Computed values

α-dibismuth triselenide
functional: PBE+D3
length of lattice vector a: 4.142 Å
c lattice constant: 28.552 Å
experiment: a = 4.14, c = 28.7 Å (tetradymite, 298 K)

cotunnite-type barium dihydride
functional: HSEsol
formation enthalpy: -0.6 eV atom⁻¹
experiment: formation enthalpy -40.96 kcal/mol (298 K)

Rh<sub>2</sub>GdSi<sub>2</sub> in #139
functional: r2SCAN0
formation enthalpy: -1.4 eV atom⁻¹

NaCl-type calcium monoselenide
functional: MS2
length of lattice vector a: 5.928 Å
experiment: a = 5.91 Å (host lattice for dilute Eu2+ doping)

C15 YFe2 in Fd-3m
functional: revPBE+D3
formation enthalpy: -0.1 eV atom⁻¹

Th3P4-type La<sub>3</sub>S<sub>4</sub>
functional: DFT (LDA)
formation enthalpy: -2.3 eV atom⁻¹
experiment: formation enthalpy -401 kcal/mol (298 K)

scacchite (manganous chloride) in #166
functional: HSEsol
m<sub>spin</sub>(Mn): 4.47 Bohr magnetons

berndtite (stannic sulfide) in #164
functional: r2SCAN+rVV10
highest Γ-point phonon frequency including LO-TO splitting: 359 cm⁻¹

Ba3Gd2P4S16 in Pbcn
functional: BLYP
formation enthalpy: -1.2 eV atom⁻¹

In<sub>2</sub>HgTe<sub>4</sub> in #121
functional: BLYP
K<sub>0</sub>: 17 GPa
experiment: bulk modulus 29.9 GPa (defect stannite, single crystal, 77 K, ultrasonic)

CrSc<sub>3</sub>O<sub>6</sub> in #148
functional: r2SCANh
remark: in its own antiferromagnetic order
magnetic moment: 0.0 μB per atom

BIBO (BIBO)
functional: r2SCANh
electronic dielectric constant: 3.21
experiment: electronic permittivity 2.9 (monoclinic, single crystal, along b, 300 K, polarized IR reflectivity)

L21 SnMnNi<sub>2</sub>
functional: HSE06+D3
m<sub>spin</sub>(Ni): 0.28 Bohr magnetons
m<sub>spin</sub>(Mn): 4.09 Bohr magnetons

K<sub>2</sub>Mn(SO<sub>4</sub>)<sub>2</sub>·2H<sub>2</sub>O in #2
functional: DFT (PBE)
length of lattice vector a: 6.665 Å
unit cell dimension b: 7.578 Å
c lattice constant: 10.850 Å
lattice angle α: 72.46 °
∠(a, c): 73.68 °
angle between the a and b axes: 68.87 °

α-caesium antimony chloride in #150, after r2SCAN+rVV10 structural relaxation
functional: r2SCAN+rVV10 with independent particles and HSE06's gap, where absorption reaches 1 per μm
remark: by direct transitions alone, 0.14 eV above the indirect gap
calculated E<sub>g</sub>,opt: 3.03 eV
experiment: optical gap 2.86 eV (single crystal, 295 K, UV-vis absorption edge)

cubic gallium(III) antimonide
functional: rev-vdW-DF2
atomic volume: 29 Å^3/atom

monoclinic strontium chromate(VI)
functional: r2SCAN0
length of lattice vector a: 6.705 Å
unit cell dimension b: 7.352 Å
c lattice constant: 8.553 Å
∠(a, c): 126.55 °
experiment: a = 7.065, b = 7.376, c = 6.741 Å (monazite-type, P21/n setting, powder XRD, on the paper's own axes)

rutile zinc(II) fluoride in #136
functional: B3LYP
atomic volume: 12 Å^3/atom
experiment: volume 11.55 Å³/atom (diffraction)

NiHoSb in #216
functional: r2SCAN+rVV10
remark: 4f levels left out
calculated minimum direct band gap: 1.34 eV

wulfenite (lead molybdenum oxide) in #88
functional: DFT (PBEsol)
formation enthalpy: -1.8 eV atom⁻¹
experiment: formation enthalpy -1051.9 kJ/mol, or -1.817 eV/atom (wulfenite, 298.15 K)

chalcopyrite copper thiogallate in #122
functional: HSEsol
static relative permittivity: 9
experiment: static permittivity 7.6

fluorite terbium(IV) oxide in #225, 4f states included as valence states
functional: r2SCAN0
calculated minimum direct band gap: 3.98 eV
experiment: optical gap 2.0 eV (for charge transfer from O 2p to Tb 4f, at an unstated temperature, by diffuse reflectance)

β-pyrochlore Os<sub>2</sub>KO<sub>6</sub>
functional: RPBE
magnetic moment: 0.0 μB per atom

Fe2P-type Pt<sub>2</sub>Ge in #189
functional: BEEF-vdW
atomic volume: 16 Å^3/atom

α-stannous sulfide in #62, after r2SCAN+rVV10 structural relaxation
functional: RPA
remark: from white Sn
formation enthalpy: -0.6 eV atom⁻¹
experiment: formation enthalpy -100 kJ/mol, or -0.5182 eV/atom (298 K)

Li2In2GeS6 in Cc, on the r2SCAN structure
functional: G0W0@PBE
calculated energy band gap: 3.5 eV
experiment: band gap 3.45 eV

Ni3TeO6 in R3, on the r2SCAN+U structure
functional: r2SCAN+U with independent particles and HSE06's gap, where absorption reaches 1 per μm
remark: by direct transitions alone, 0.69 eV above the indirect gap
calculated E<sub>g</sub>,opt: 4.06 eV
experiment: optical gap 2.6 eV (roughly, the onset of strong interband transitions, at 4.2 and 300 K, from optical transmittance, on a single crystal)

cubic Laves phase Co<sub>2</sub>Zr
functional: vdW-DF-cx
formation enthalpy: -0.4 eV atom⁻¹
experiment: formation enthalpy -107 kJ/mol (298 K, direct synthesis calorimetry)

Tl2SeO4 in Pnma
functional: RPBE
remark: it relaxed far from the starting structure
calculated minimum direct band gap: 3.78 eV

CoZr<sub>2</sub> in #140
functional: DFT (PBE)
atomic volume: 18 Å^3/atom
experiment: volume 18.62 Å³/atom (diffraction)

AlB2-type titanium diboride
functional: r2SCAN0
effective isotropic shear modulus μ: 285 GPa
Young's modulus (isotropic average): 638 GPa
polycrystalline Poisson's ratio ν: 0.120
elastic constant C<sub>11</sub>: 716 GPa
elastic constant C<sub>12</sub>: 79.1 GPa
elastic constant C<sub>13</sub>: 111 GPa
experiment: shear modulus 241 GPa (ceramic, ultrasonic velocity), Young's modulus 550 GPa (C32), Poisson's ratio 0.11 (AlB2 type), C11 671 GPa (hexagonal), C12 48.98 GPa (single crystal, 300 K), C13 101 GPa (hexagonal)

alpha-aluminum(III) oxide in #167
functional: BLYP
effective isotropic shear modulus μ: 140 GPa
Young's modulus (isotropic average): 347 GPa
polycrystalline Poisson's ratio ν: 0.241
elastic constant C<sub>11</sub>: 439 GPa
elastic constant C<sub>12</sub>: 145 GPa
elastic constant C<sub>13</sub>: 97.4 GPa
experiment: shear modulus 145 GPa (α, sapphire, single crystal), Young's modulus 390 GPa (99% Al2O3 ceramic), Poisson's ratio 0.26 (FP alumina fibre), C11 497 GPa (sapphire, single crystal), C12 164 GPa (trigonal (-3m), single crystal), C13 111 GPa (trigonal, single crystal, 298 K, adiabatic)